Simulation summary

Q: What does PET-OMat-S+D3(BJ) (machine-learned potential) give for ordered Mg0.5Hg0.5Cl2 in P-4m2, no. 115?
A: The volume is 27.1 Å³/atom.

Q: What does DFT (LDA) give for ordered GeSe0.25S0.75 in Pm-3m, no. 221?
A: The volume is 19.2 Å³/atom.

Q: What does SevenNet-0 (machine-learned potential) give for Zr2CO in P4/mmm, no. 123?
A: The volume is 12.6 Å³/atom.

Q: What does PET-OMat-S (machine-learned potential) give for NaZnO4 in P2/m, no. 10?
A: The volume is 11.4 Å³/atom.

Task: estimate the MACE-MPA-0 (machine-learned potential) result for MnHg2Ga2 in Fmmm, no. 69 (biaxially strained by -3.6% in the (001) plane) (remark: not the ground state).
Answer: volume 20.6 Å³/atom

Task: estimate the revPBE result for MoN (molybdenum mononitride) in P6_3/mmc, no. 194.
Answer: volume 10.2 Å³/atom
Experimentally, MoN (P63mc) has a volume of 10.01 Å³/atom (diffraction).

Q: What does PBE+D3(BJ) give for NbW3S2Se6 in Cm (+0.8% biaxial strain in the (001) plane)?
A: The volume is 19.8 Å³/atom.

Q: What does DFT-r2SCAN give for epsilon-titanium hydride (biaxially strained by -1.6% in the (001) plane)?
A: The volume is 7.1 Å³/atom.
Experimentally, unstrained TiH2 (I4/mmm) has a volume of 7.25 Å³/atom (diffraction).

Task: estimate the PET-OMat-S (machine-learned potential) result for Ti2NbGe6 in C222, no. 21 (biaxially strained by -2% in the (010) plane).
Answer: volume 15.8 Å³/atom

Task: estimate the DFT-r2SCAN result for KF in Fm-3m.
Answer: volume 18.8 Å³/atom
When it is measured, the volume is 19.11 Å³/atom (diffraction).

Task: estimate the MACE-MPA-0+D3(BJ) (machine-learned potential) result for ordered Mg0.5Zn0.5H2O2 in P2/m, no. 10 (biaxially strained by +2.4% in the (100) plane).
Answer: volume 8.4 Å³/atom

Q: What does SevenNet-l3i5 (machine-learned potential) give for ordered Cd0.25Zn0.75S0.5Se0.5 in P3m1, no. 156?
A: The volume is 23.3 Å³/atom.